| formula | symmetry | system | method | remark | magnetic moment [μB/atom] | expt. |
|---|---|---|---|---|---|---|
| MnRhCoGa | F-43m | - | DFT-PBEsol | - | 1.02 | MnRhCoGa (alloy, Fm-3m): saturation moment per atom 0.8475 μB (5 K, SQUID magnetometry) |
| SmOBr | P4/nmm | - | HSEsol | - | 1.67 | - |
| FePtNiCu | I-4m2 | - | PBEsol+SOC | - | 0.97 | - |
| epsilon-Fe$_3$C | - | - | DFT (r2SCAN) | - | 1.75 | Fe3C (cementite, Pnma): saturation moment per atom 1.2 μB (291 K, average per Fe atom at 18 C) |
| Ti$_2$AgAu | Pmm2 | superlattice period 1 + 1 | v2-sregTM | - | 0.53 | - |
| L12 PtNi3 | Pm-3m | - | PBEsol+SOC | - | 0.55 | saturation moment per atom 0.38 μB (Cu3Au type (L1_2), ordered, annealed, ordered; extrapolated to 0 K) |
| FeNiAu2 | P4mm | - | DFT (r2SCAN) | doubtful: it relaxed to a cell whose proportions differ from the given one's by over 8% | 0.96 | - |
| Fe$_4$MnCoPt$_2$ | P-6m2 | superlattice period 1 + 1 | DFT-PBEsol | doubtful | 1.29 | - |
| Cr$_2$HfZrTa$_2$C$_6$ | Pmn2$_1$ | superlattice period 2 + 2 | DFT-PBEsol | not the ground state | 0.32 | - |
| TiWSi$_2$O$_8$ | Imm2 | superlattice period 1 + 1 | MS1 | - | 0.05 | - |
| Co$_3$Al | Fm-3m | - | DFT (r2SCAN) | - | 1.19 | - |
| Ti$_2$ZnCdMg$_4$ | P4/mmm | superlattice period 1 + 1 | r2SCAN+SOC | not the ground state | 0.40 | - |
| MnCoZn$_2$ | P4/mmm | - | HSEsol | - | 1.38 | - |
| MnCrS$_4$ | P-6m2 | superlattice period 1 + 1 | HLE17 | - | 0.83 | - |
| CoPdMnNi | R-3m | superlattice period 4 + 4 | DFT (r2SCAN) | - | 1.68 | - |
| inverse Heusler Mn$_2$CoSi | - | - | DFT (r2SCAN) | doubtful | 0.75 | - |
| VMoC2 | P3m1 | 4 + 4 superlattice | DFT (LDA) | doubtful | 0.00 | - |
| Zn$_2$VSe$_2$S$_2$ | C2 | superlattice period 1 + 1 | optB88-vdW | - | 0.14 | - |
| NdYGa$_4$Sb$_2$ | P4/mmm | superlattice period 2 + 2 | DFT-PBEsol | - | 0.42 | - |
| Ir3PtCoNi | Pc | 2 + 2 superlattice | hybrid DFT (HSE06) | doubtful: the cells may be in different spin or electronic states, so their differences needn't come from the stated change | 0.56 | - |
| Lu$_2$NbVCo$_8$ | P-4m2 | superlattice period 1 + 1 | DFT (LDA) | - | 0.00 | - |
| hexagonal Gd$_2$O$_3$ | - | - | DFT (r2SCAN) | - | 2.80 | - |
| Mn$_2$Co$_2$Pt$_2$AlGa | P-4m2 | superlattice period 1 + 1 | DFT (r2SCAN) | - | 1.26 | - |
| LaMn2 | Fd-3m | - | SOGGA | not the ground state | 1.33 | - |